First-principles data

| compound | symmetry | system | functional | volume [Å³ per atom] | observed |
|---|---|---|---|---|---|
| NaBiS2 | R-3m | -1.5% biaxial strain in the (0001) plane | PBE+D3(BJ) | 23 | - |
| cubic MgCdGa$_4$O$_8$ | F$\bar{4}$3m | uniaxial [110] strain of +1% | MACE-MPA-0 (machine-learned potential) | 11 | - |
| Al3PAs2 | P3m1 | +1.5% biaxial strain in the (0001) plane | GFN1-xTB (tight binding) | 22 | - |
| MgZnO2 | Pm | -2% biaxial strain in the (010) plane | rigid-ion Morse (force field) | 12 | - |
| CsCl-type ScAl | - | - | GGA-PBE | 19 | - |
| monoclinic Ag$_2$NiSn | Pm | +1.2% biaxial strain parallel to (001) | GGA-PBEsol | 17 | - |
| tetragonal Ca$_2$InPO$_2$ | I4/mmm | - | GGA-PBE | 18 | - |
| monoclinic Nb$_5$Ti$_3$N$_8$ | P2/m | uniaxial [010] strain of -1% | GGA-PBEsol | 10 | - |
| GeSi8C3 | Cm | +2% uniaxial strain along [001] | rev-vdW-DF2 | 16 | - |
| Co2Ni5Al7 | P2/m | - | MEAM (force field) | 12 | - |
| rhombohedral ScBiO$_3$ | R3c | - | MACE-MPA-0+D3(BJ) (machine-learned potential) | 14 | ScBiO3 (C2): volume 13.73 Å³/atom (diffraction) |
| L12 Pt$_3$Sn | - | - | LAK | 17 | volume 16.00 Å³/atom (diffraction) |